Simulation summary

GaAl$_2$N$_3$ (space group Cm), ε$_{biax}$ = +1% in the (001) plane, all other strains zero | PBE | hole effective mass m$_h$* harmonically averaged over directions 0.612 m_e | total energy per atom referenced to zero strain 2.883 meV per atom | average in-plane stress (σ$_{xx}$ + σ$_{yy}$)/2 (tensile > 0) 4.281 GPa
Mn (space group Im$\bar{3}$m) | PET-OMat-S (machine-learned potential) (remark: not the ground state) | mean atomic volume 11 A^3/atom [experiment: Mn (I-43m): volume 12.20 Å³/atom (diffraction)]
Cu$_7$Zn (space group P2/m), ε$_{biax}$ = +1.6% in the (001) plane, all other strains zero | PBE+D3(BJ) | DOS at E$_F$ 0.294 states/eV per atom
hexagonal close-packed Ru | GFN1-xTB (tight binding) | wavenumber of the lowest-lying optical phonon at the Brillouin zone centre (negative if imaginary) 157.1 1/cm
CrBr$_2$ (space group P4$_2$/mnm), at 3 gigapascals | r2SCAN+rVV10 | calculated band gap E$_g$ 0.0 eV
CdZnAsI (space group P3m1) | HSE06 | calculated E$_g$ (direct) 0.990 eV
Pd$_2$HgAg (space group C2/m), under biaxial strain of -2% in the (010) plane | PBE | largest Ag–ligand distance in the first coordination shell 3.079 Å | ε$_{zz}$ (z normal to the (010) plane) 3.143 %
MgZnO$_2$ (space group R$\bar{3}$m), -3% [0001] uniaxial strain, lateral dimensions fixed | r2SCAN+D3(BJ) | calculated E$_g$ (direct) 3.988 eV [experiment: MgZnO2 (alloy, P63mc): band gap 4.5 eV (film)]
GeSe, isolated sheet, in-plane strain: -3%, biaxial | RPBE (remark: doubtful: it relaxed to a cell whose proportions differ from the given one's by over 8%) | ionization potential 4.5 eV
Fe$_7$Co (space group Cmmm) | PET-OMat-S (machine-learned potential) | K$_0$ 136 GPa
SnGeSi$_{10}$ (space group Cm), under biaxial strain of -1% in the (100) plane | GLLB-SC | hole effective mass m$_h$* harmonically averaged over directions 0.224 m_e
AlPS$_2$Te$_2$ (space group C2), ε$_{biax}$ = +3% in the (001) plane, all other strains zero | HSE06 | calculated band gap E$_g$ 1.2 eV
Sn (space group Pm$\bar{3}$m) | PBEsol | electronic DOS in a window of about ±0.4 eV centered on the Fermi energy 0.547 states/eV per atom | highest Gamma-point phonon wavenumber of the calculated cell 119.3 1/cm
ScCuMn$_3$O$_8$ (space group P6$_3$mc) | PBE+U | mean atomic volume 11 A^3/atom
TaNbO$_5$ (space group Pm), +3% [001] uniaxial strain, lateral dimensions fixed | PBE (remark: doubtful) | hole effective mass m$_h$* harmonically averaged over directions 2.208 m_e
rutile TiO$_2$ | r²SCAN | relative total energy (Pnma phase taken as zero) -52.84 meV per atom
SnSi11 (space group C222) | r²SCAN | largest Sn–ligand distance in the first coordination shell 2.831 Å
MgPb$_3$ (space group Pm$\bar{3}$m) | PET-OMat-S (machine-learned potential) | mean atomic volume 30 A^3/atom
In$_3$Al$_3$N$_5$P (space group P3m1) | r2SCAN+rVV10 | mean atomic volume 14 A^3/atom
NbB2 (space group P6/mmm), on the lattice of VB2 | PET-MAD-S 1.6 (machine-learned potential) | K$_0$ 545 GPa
PtNiAl (space group P3m1) | EAM (force field) (remark: doubtful: it relaxed to a cell whose proportions differ from the given one's by over 8%) | K$_0$ 155 GPa
GaP (space group R$\bar{3}$m), under biaxial strain of -1.6% in the (10$\bar{1}$0) plane | PBE (remark: doubtful) | electron effective mass m* 0.26 m_e [experiment: unstrained GaP (zincblende, F-43m): electron mass 0.34 m_e]
zinc-blende ZnS, under biaxial strain of +1% in the (001) plane | HSE06@PBE | calculated E$_g$ (direct) 3.306 eV [experiment: unstrained ZnS (zincblende, F-43m): band gap 3.66 eV (300 K)]
In2GaPSb2 (space group I-4m2) | r²SCAN | a-axis length 4.381 Å | c lattice constant 18.62 Å | ρ 5.334 g/cm^3 | average nearest-neighbour interatomic distance 2.632 Å | minimum first-shell distance around Sb 2.658 Å | largest Sb–ligand distance in the first coordination shell 2.796 Å